Calculated properties

Formula	Space group	System	observed	Method	Remark	ω_max(Γ) [1/cm]
ordered GaTe₀.₅Se₀.₅	-	two-dimensional crystal, +1% uniaxial strain in its plane, at right angles to a shortest lattice vector	-	SevenNet-l3i5+D3(BJ) (machine-learned potential)	without LO-TO splitting	261
ReO3-type WO₃	-	-3% uniaxial strain along [111]	-	PET-MAD-S 1.6 (machine-learned potential)	without LO-TO splitting	583
Cd2SSe	P-6m2	+2.4% biaxial strain in the (0001) plane, other dimensions held	-	r²SCAN	without LO-TO splitting	203
Y₂CaS₄	Fd3̄m, No. 227	-	-	PET-OMAD-S+D3(BJ) (machine-learned potential)	without LO-TO splitting	333
ReSSe	R3m	-	-	PBE+D3(BJ)	without LO-TO splitting	365
ordered Sn₀.₅GeSi₁.₅N₄	Pm, No. 6	-	-	PBEsol	without LO-TO splitting	989
Ge₂Si	Imm2, No. 44	at 4 GPa	-	PET-MAD-S 1.6 (machine-learned potential)	without LO-TO splitting	425
Mo6C5	C2/m	-	-	PET-OMat-S (machine-learned potential)	without LO-TO splitting	667
L12 PdCu₃	-	+1% biaxial strain in the (001) plane	-	PET-OMat-S (machine-learned potential)	without LO-TO splitting	232
zinc-blende SiGe	F-43m	+1.6% biaxial strain in the (001) plane, other dimensions held	Si0.5Ge0.5 (diamond-type random alloy, Fd-3m): highest zone-centre phonon 490 cm⁻¹ (film, 300 K, Raman scattering)	PBEsol	without LO-TO splitting	393
CaF2-type CoSi₂	-	-3% uniaxial strain along [111], other dimensions held	-	PBEsol	without LO-TO splitting	377
CuAu-ordered In₀.₅Ga₀.₅Sb	-	-1% biaxial strain in the (001) plane	-	PET-OMAD-S+D3(BJ) (machine-learned potential)	without LO-TO splitting	213